Simulation summary

B1 zirconium carbide | SevenNet-0 (machine-learned potential) | polycrystalline shear modulus in the Voigt-Reuss-Hill approximation 152.3 GPa | E_VRH 377.8 GPa | c11 517.3 GPa | c12 105.4 GPa | c44 124.2 GPa | Poisson's ratio νH in the Hill approximation 0.240; vs experimental value: shear modulus 170 GPa (cubic, polycrystal, 293 K), Young's modulus 402 GPa (nanoindentation), C11 472 GPa (rock salt, single crystal), C12 100 GPa (roughly, at room temperature, from phonon dispersion curves), C44 159.3 GPa (cubic, single crystal, 298 K), Poisson's ratio 0.19 (298 K)
rhombohedral ZnHgSeTe in R3m, -4.5% biaxial strain in the (10-10) plane, other dimensions held | Stillinger-Weber (force field) | strain energy 51.67 meV/atom | direction-averaged in-plane stress σip (positive for tension) -7.479 GPa
orthorhombic ordered Sc0.75Ga0.25N in Cmmm | PBEsol | bulk modulus B 211 GPa
orthorhombic calcium trisulfide in Pmm2 | PBEsol | average volume per atom 20.9 Å³ per atom